formula	symmetry	system	functional	remark	result	expt.
silicon(IV) selenide	No. 72	Cl replacing Se, dopant: Cl, 25%	DFT (PBEsol)	-	net spin magnetic moment per cell 1 Bohr magnetons; maximum spin magnetic moment on a single atom 0.225 Bohr magnetons	-
AlAs2Ga2P	No. 44	-	DFT (PBE)	-	cell volume per atom 22.7 Å³/atom	-
monoclinic Li2ZrO3	C2/c	-	r2SCAN meta-GGA	doubtful: it includes the strain energy of another functional's geometry	formation enthalpy -3.00 eV atom⁻¹	formation enthalpy = -1777 kJ/mol (298.15 K, isoperibol solution calorimetry)
(11-20) AsGa2N surface	No. 160	3.6 Å thick	DFT (PBEsol)	-	electron affinity (EA) 3.45 eV	-
ordered ZnSe0.5S0.5	No. 156	neutral S-on-Se antisite (site 1 of 2), 32-site supercell, all Δμ = 0 relative to the elemental phases	DFT (PBEsol)	-	defect formation energy -0.34 eV	-
AlBN2	No. 6	neutral N self-interstitial, supercell size: 32 atoms	HSE06@PBE	-	calculated largest spacing between adjacent energy levels near the Fermi level 1.589 eV; calculated occupied-unoccupied gap 1.406 eV; net spin magnetic moment per cell 1 Bohr magnetons; maximum spin magnetic moment on a single atom 0.183 Bohr magnetons	-
(11-20) nickel trialuminide surface	No. 166	7.0 Å thick	vdW-DF-cx	doubtful: it includes the strain energy of another functional's geometry	surface energy σ 1.60 J/m^2	-
WC-type tantalum(IV) carbide	-	-	LAK	-	calculated band gap Eg 0.00 eV	-
chalcopyrite CdGeAs2	I-42d	-	DFT-LDA	doubtful: it includes the strain energy of another functional's geometry	formation enthalpy -0.04 eV atom⁻¹	formation enthalpy = -64.8 kJ/mol, or -0.168 eV/atom
S5Te3TiVW2	No. 8	-	r²SCAN+D3(BJ)	-	ρ 6.755 g/cm³; mean nearest-neighbor separation 2.461 Å; lattice constant a 25.80 Å; b-axis length 3.340 Å; c 5.811 Å; ∠(a, c) of the conventional cell 97.56 deg	-
ordered Ge0.0625Si0.9375	No. 38	neutral Si vacancy (site 3 of 8), 32-atom host supercell, Ge-rich regime	AM05	doubtful: it includes the strain energy of another functional's geometry	defect formation energy 3.20 eV	-
Si3C	P-4m2	P substituting for Si (next to 2 C), 8.33% P	DFT (PBE)	-	lattice constant a 3.464 Å; c 4.971 Å; average distance from the dopant site to its 2 nearest neighbors 2.039 Å; volume change per atom -0.092 %	-